Benchmark for TbPtGe2 (Immm)

Volume. Calculations give 19.75 Å³/atom with GGA-PBE and 19.34 Å³/atom with r²SCAN. Measurements give 19.27 Å³/atom (diffraction) and 19.14 Å³/atom (diffraction).